DFT results

NaC2O2 [C2/m] was studied in DFT-HSE06, where its calculated bandgap energy equals 3.5 eV. Within DFT-r2SCAN, Hg₂Zn₃S₅ [R3m] (remark: without LO-TO splitting) is found to have a highest optical phonon frequency at Γ of 337 cm⁻¹. Ba2AlTaO6 [Fm-3m] (at 15 GPa) was studied in evGW0@PBEsol, where its calculated bandgap energy equals 5.7 eV. Within DFT-r2SCAN, Sr2BrCl3 [P-4m2] is found to have a mass per unit volume of 3.350 g cm⁻³, an average distance from each atom to its closest neighbor of 3.066 angstrom, an a of 5.022 angstrom, a c-axis lattice parameter of 7.105 angstrom, a mean Cl–neighbor distance (4 nearest neighbors) of 3.066 angstrom and a mean Br–neighbor distance (4 nearest neighbors) of 3.107 angstrom. Within MS-PBEl, Zr₂VSi₂ [P4/mbm] is found to have an electronic density of states near the Fermi level (within about 0.2 eV) of 0.535 states/eV per atom. Within DFT-HSE06, wurtzite boron monophosphide (uniaxial strain ∥ [11-20]: +2%) is found to have a calculated minimum direct band gap of 3.392 eV. Measurements on BP (F-43m) find a smallest direct gap of 4.25 eV (film, photo- and electroreflectance). Within DD-r²SCANH, monoclinic arsenic(III) telluride (biaxially strained by +2% in the (001) plane, cell otherwise fixed) is found to have a calculated minimum direct band gap of 0.660 eV. In experiments on unstrained As2Te3 (C2/m), the band gap is 1.0 eV (298 K). NiSnIn [Imma] was studied in SevenNet-0 (machine-learned potential) (remark: without LO-TO splitting), where its highest optical phonon frequency at Γ equals 195 cm⁻¹. Ba₂ZrTaO₆ [Fm-3m] (keeping the Ba₂TiTaO₆ lattice) was studied in DFT-PBEsol, where its electronic density of states near the Fermi level (within about 0.2 eV) equals 0.172 states/eV per atom. Within DFT-PBEsol, Ti₂N₂O [Fmmm] (remark: doubtful: it relaxed to a cell whose proportions differ from the given one's by over 8%) is found to have a mean electronic dielectric constant ε_∞ of 9.426 and a n_avg (long-wavelength limit, mean over directions) of 3.070. Ni₆GaAs [P4/mmm] was studied in PET-OMat-S (machine-learned potential), where its B_0 equals 181 GPa. Within DFT-PBEsol, Y4Ga2N [I4/mmm] is found to have an electronic density of states near the Fermi level (within about 0.2 eV) of 0.500 states/eV per atom, an isotropic shear modulus μ (Hill approximation) of 36.00 GPa, an isotropic Young's modulus in the Voigt–Reuss–Hill (VRH) scheme of 93.65 GPa, an elastic modulus C11 of 174.2 GPa, an elastic modulus C12 of 27.65 GPa and an elastic modulus C13 of 44.16 GPa. BaCu₂Al [R-3m] (uniaxial strain ∥ [0001]: +1.5%) was studied in DFT-r2SCAN, where its electronic density of states near the Fermi level (within about 0.2 eV) equals 0.471 states/eV per atom, its average Fermi velocity equals 6.160 10⁵ m/s, its E(ε) − E(0) equals 1.218 meV atom⁻¹ and its axial stress under uniaxial loading (tensile positive) equals 1.214 GPa. Within optB88-vdW, Zn₄S₂SeTe [I-4] is found to have an average volume per atom of 23 Å³ per atom. ZrTiGe₂O₈ [Immm] (at a pressure of 2.5 GPa) was studied in DFT (LDA), where its average volume per atom equals 10 Å³ per atom. KLiHgF₆ [P312] was studied in DFT (LDA), where its lowest zone-centre optic mode frequency (negative when imaginary) equals 60.60 cm⁻¹. MoWGe₂Si₂ [Cmmm] was studied in DFT-PBEsol, where its ΔH_f equals -0.3 eV atom⁻¹. Within SOGGA11, Rh2ZnAl [Fm-3m] (+2% uniaxial strain along [001], other dimensions held) is found to have an electronic density of states near the Fermi level (within about 0.2 eV) of 0.303 states/eV per atom, an average Fermi velocity of 7.267 10⁵ m/s, an E(ε) − E(0) of 3.655 meV atom⁻¹ and an axial stress under uniaxial loading (tensile positive) of 5.059 GPa. AgAlO2 [I-42d] was studied in B3PW91, where its calculated bandgap energy equals 2.6 eV. Experiment gives AgAlO2 (orthorhombic β, Pna21) a band gap of 2.95 eV. Cs₂OsO₂F₄ [C2/m] (uniaxial strain ∥ [001]: +2.4%) was studied in DFT-PBEsol, where its lowest zone-centre optic mode frequency (negative when imaginary) equals 48.72 cm⁻¹. CaMnRhP2 [I-4m2] (+1% uniaxial strain along [100]) was studied in PBEsol+DMFT, where its maximum dynamically screened moment of a d shell in the paramagnetic state equals 0.425 μB, its max. d-shell μ_inst equals 1.975 μB and its quasiparticle mass enhancement factor m*/m_b equals 1.356. Within DFT-PBEsol, NaLa2TaS2O4 [P1] is found to have a mean electronic dielectric constant ε_∞ of 5.330 and a n_avg (long-wavelength limit, mean over directions) of 2.309. Cd₂Zn₂S₃Se [R3m] was studied in DFT-r2SCAN, where its average volume per atom equals 23 Å³ per atom. Within DFT-HSE06, HfPt₂Ni [I4/mmm] (remark: doubtful: it includes the strain energy of another functional's geometry) is found to have a ΔH_f of -1.0 eV atom⁻¹.